DFT results

Ag₃O₃P in R3c by mBJ (remark: doubtful) → reciprocal of the direction-averaged inverse hole effective mass 0.962 m_0
LiSbHf2O6 in I-42m, at 8 GPa by PBEsol → conduction-band effective mass 0.45 m_0
NbO₅Ta in P2₁/m, -2.4% axial strain in the [010] direction by PBEsol → atomic volume 13.7 Å³ per atom
AgLu₂NaO₄ in I4̄m2 by PBEsol → average high-frequency dielectric constant 4.732
ScInGa2O6 in P3m1, at 4 GPa by PBEsol → atomic volume 11.3 Å³ per atom
rock-salt lithium chloride in Fm3̄m by HSE06@PBE → theoretical smallest valence-to-conduction band gap at the same k-point 7.765 eV [measured: band gap 9.4 eV]
brookite titanium(IV) oxide, +3% biaxial strain parallel to (100), zero out-of-plane strain by GFN1-xTB (tight binding) → total energy per atom referenced to zero strain 15.72 meV atom⁻¹, avg. in-plane stress (+ = tension) 8.049 GPa
CGaSc₃ in Pm3̄m by r²SCAN → atomic volume 17.9 Å³ per atom